With PET-OMat-S (machine-learned potential), we obtain for wurtzite ZnTe (P63mc) a V/N of 29.6 A^3/atom. In experiments on it, the volume is 27.59 Å³/atom (diffraction).

Calculations on Si-I with DFT (PBEsol) yield a V/N of 20.0 A^3/atom. Experimentally, Si (Fd-3m) has a volume of 20.02 Å³/atom (diffraction).